First-principles data

Compound, Space group, System, Functional, Remark, Theoretical band gap [eV], measured
silver mercury indium selenide AgHg2InSe4, "I-42m, #121", -1% (001) biaxial strain, LDA, -, 0.00, -
barium magnesium oxide BaMg2O3, "Immm, #71", at a pressure of 12 GPa, QSGW, -, 6.33, -
MoNiCu intermetallic, "I4mm, #107", -, HSE06, -, 0.00, -
zirconium niobium vanadium nitride ZrNb4VN6, "R3, #146", -, r²SCAN+SOC, -, 0.00, -
double perovskite strontium aluminum niobate, -, +3% (111) biaxial strain, HLE16, -, 2.87, -
zinc zirconium nitride ZnZr2N, "R3m, #160", -, HSE06, -, 0.00, -
Rh2Co3Ni intermetallic, "C2/m, #12", -, HSE12s, -, 0.00, -
Sr2PtCu intermetallic, "R3m, #160", -, HSE06, -, 0.00, -
AlBN2, "P-4m2, #115", shear strain of +2.25% between the [100] and [001] directions, r2SCAN, -, 3.61, -
Sr2NbO4, I4/mmm, -, HISS, -, 0.00, -
magnesium zinc oxide Mg3ZnO4, "P-6m2, #187", -, revPBE0, -, 4.83, -
CaO, P63mc, -, HSE06, -, 4.81, "CaO (NaCl type, Fm-3m): band gap = 7.0 eV (approximate value)"
LaScNi2Ga2, P-3m1, -, PBEsol, -, 0.00, -
Ga3N2Sb, "Cm, #8", -, HISS+SOC, -, 0.00, -
2H-VTe2, P63/mmc, -, HSE06, -, 0.36, -
alpha-bismuth telluride, -, -3% strain applied along the [11-20] axis, HSE06+D3(BJ), -, 0.53, unstrained Bi2Te3 (R-3m): band gap = 0.13 eV (298 K)
Ta2Nb3VAsP5, "Cm, #8", -, HSE06, -, 0.00, -
CaS3 (calcium trisulfide), "Aea2, #41", -, Hartree-Fock, doubtful: it relaxed to a cell whose proportions differ from the given one's by over 8%, 8.84, -
NiSe, Fm-3m, -, LDA (VWN), -, 0.00, -
2H-SiC, P63mc, "+1.5% biaxial strain in the (11-20) plane, other dimensions held", r²SCAN+rVV10, -, 2.53, unstrained SiC (P63mc): band gap = 3.33 eV (optical)
NbHfCN, R3m, -, PBEsol, -, 0.00, -
coesite (silica), "C2/c, #15", -, B3LYP, -, 8.05, SiO2 (phase not stated): band gap = 9.0 eV (300 K)
LaHS2, "P21/m, #11", -, HSE12s, -, 3.37, -
Cd3Se2Te, "Pmm2, #25", using the Hg3Se2Te cell parameters, M05, -, 2.32, -
Ir2PdGa3 intermetallic, "P4/mmm, #123", shear strain of +3% between the [100] and [001] directions, v2-sregTM, -, 0.00, -
Ni4AuGa3 intermetallic, "P4/mmm, #123", -, rev-vdW-DF2, -, 0.00, -
Mg3Sc3Au2 intermetallic, "P-62m, #189", -, r²SCAN+rVV10, -, 0.00, -
Ca3Bi2, R-3, -, HISS+SOC, doubtful: the gap is so narrow that the bands may be crossed or inverted, 0.11, -
magnesium cadmium oxide Mg3CdO4, "P3m1, #156", -, PBEsol+D3, -, 1.08, -
BaMgHg2Al2, P-3m1, -, HISS+SOC, -, 0.00, -
β-gold monoselenide, -, +0.5% strain applied along the [001] axis, r²SCAN-L, -, 0.00, "unstrained AuSe (β, C2/m): band gap = 0.7 eV (bulk)"
potassium sodium scandium selenide K2NaSc3Se6, "Cm, #8", -, LDA, -, 1.28, -